First-principles data

When Al1 As2 Ga2 Sb1 (space group Cm) is calculated with r2SCAN, the computed smallest direct gap is 0.748 eV.
We ran LDA on NiAs-type SnCu (space group P63/mmc) (+1% uniaxial strain along [0001]) and found that its computed band gap is 0.00 eV.
We ran revPBE on Mg2 Pd1 Zn1 (space group P4/mmm) (remark: doubtful) and found that its mean Fermi velocity is 9.790 10⁵ m/s.
When Ge2 N8 Si3 Sn1 (space group Pm) is calculated with optB88-vdW, the hole mass (harmonic mean over directions) is 1.429 m_e.
When InGa3O6 (space group R3) is calculated with PBE (remark: doubtful), the hole mass (harmonic mean over directions) is 1.520 m_e.
When Ba2SrV6O18 (space group C222) is calculated with PBE+U, the largest spin moment on one atom is 0.000 μB.
We ran PBEsol+D3(BJ)+SOC on As1 In2 Sb1 (space group P-4m2) and found that its volume is 30.3 Å³/atom.
We ran PET-MAD-S 1.6 (machine-learned potential) on Ga1 In1 Sb2 (space group P3m1) and found that its lowest optical phonon at the zone centre (negative if imaginary) is 41.68 cm⁻¹.
We ran PBE on Ir2TlPb2 (space group P-3m1) (-1.2% uniaxial strain along [0001]) and found that its density of states at the Fermi level is 0.332 states/eV per atom.
When copper(II) diselenite (CuSe2O5) (space group C2/c) (under biaxial strain of +1.5% in the (010) plane, other dimensions fixed) is calculated with rev-vdW-DF2 (remark: not the ground state; doubtful: the gap is so narrow that the bands may be crossed or inverted), the computed band gap is 0.07 eV.
When Fe2 Ni5 (space group R-3m) is calculated with r2SCAN, the density of states within about 0.2 eV of the Fermi level is 0.962 states/eV per atom, the spin polarisation near the Fermi level is -71.50 % and the largest spin moment on one atom is 2.791 μB.
We ran MACE-MPA-0 (machine-learned potential) on Ag1 Li1 S1 (space group F-43m) and found that its shear modulus (Hill average) is 15.75 GPa, its Young's modulus (Hill average) is 42.56 GPa, its elastic constant C11 is 68.27 GPa, its elastic constant C12 is 37.41 GPa, its elastic constant C44 is 15.96 GPa and its Poisson's ratio (Hill average) is 0.351.
We ran optB86b-vdW on B32 lithium aluminide (remark: without LO-TO splitting) and found that its top optical phonon is 363 cm-1.
We ran PBEsol on a 2D sheet of Hf1 S1 Te1 (in-plane strain: +1%, biaxial) (remark: without LO-TO splitting) and found that its top optical phonon is 289 cm-1.
When YInZr2N4 (space group Cmmm) is calculated with r2SCAN, the density of states within about 0.2 eV of the Fermi level is 0.225 states/eV per atom.
When Ba2 O6 Ti1 Zr1 (space group Fm-3m) (starting from the R3m structure) is calculated with PBEsol, the energy of formation is -3.29 eV/atom.
We ran PBEsol on Fe1 Ni1 Pd1 Pt1 (space group Pmmm) ((010) biaxial strain, ε = -3%) and found that its density of states within about 0.2 eV of the Fermi level is 0.937 states/eV per atom, its mean Fermi velocity is 3.060 10⁵ m/s, its spin polarisation near the Fermi level is -52.02 %, its largest spin moment on one atom is 3.096 μB, its energy relative to the unstrained cell is 24.02 meV/atom and its mean in-plane stress, positive in tension is -10.22 GPa.
We ran PET-MAD-S 1.6 (machine-learned potential) on cadmium germanium diarsenide (CdGeAs2) (space group Aem2) ((100) biaxial strain, ε = -0.8%) and found that its energy relative to the unstrained cell is 1.049 meV/atom and its mean in-plane stress, positive in tension is -0.852 GPa.
When Al2 Ca1 (space group P6/mmm) (starting from the P-3m1 structure) is calculated with PBE, the volume is 22.6 Å³/atom. Experiment gives Al2 Ca1 (Fd-3m) a volume of 21.49 Å³/atom (diffraction).
When PtPdNi2Ge4 (space group Pm) (-1.2% uniaxial strain along [010]) is calculated with PBEsol, the lattice constant a is 5.549 Å, the lattice constant b is 3.523 Å, the lattice constant c is 5.986 Å, the density is 10.06 g/cm³, the mean distance to the nearest neighbour is 2.410 Å and the shortest distance from Pt to its first shell of neighbours is 2.408 Å.
We ran HSE06@PBE on RDP (RbH2PO4) (space group P21/m) and found that its computed smallest direct gap is 6.918 eV.
When zirconium titanate (ZrTiO4) (space group P2/c) (under biaxial strain of +2% in the (010) plane, other dimensions fixed) is calculated with rigid-ion Morse (force field), the energy relative to the unstrained cell is 12.32 meV/atom and the mean in-plane stress, positive in tension is 7.417 GPa.
When Ag6SiMoO8 (space group R3) (+2.25% biaxial strain in the (10-10) plane, other dimensions held) is calculated with PBE, the mean distance to the nearest neighbour is 1.908 Å, the shortest distance from O to its first shell of neighbours is 1.670 Å and the longest distance from O to its first shell of neighbours is 1.808 Å.
We ran PBEsol on layered perovskite Li2La2Ti3O10 and found that its lattice constant a is 3.836 Å, its lattice constant c is 26.25 Å, its density is 5.118 g/cm³, its mean distance to the nearest neighbour is 1.976 Å, its shortest distance from Ti to its first shell of neighbours is 1.773 Å and its longest distance from Ti to its first shell of neighbours is 1.960 Å. When it is measured, a = 3.83, c = 26.56 Å (powder X-ray diffraction).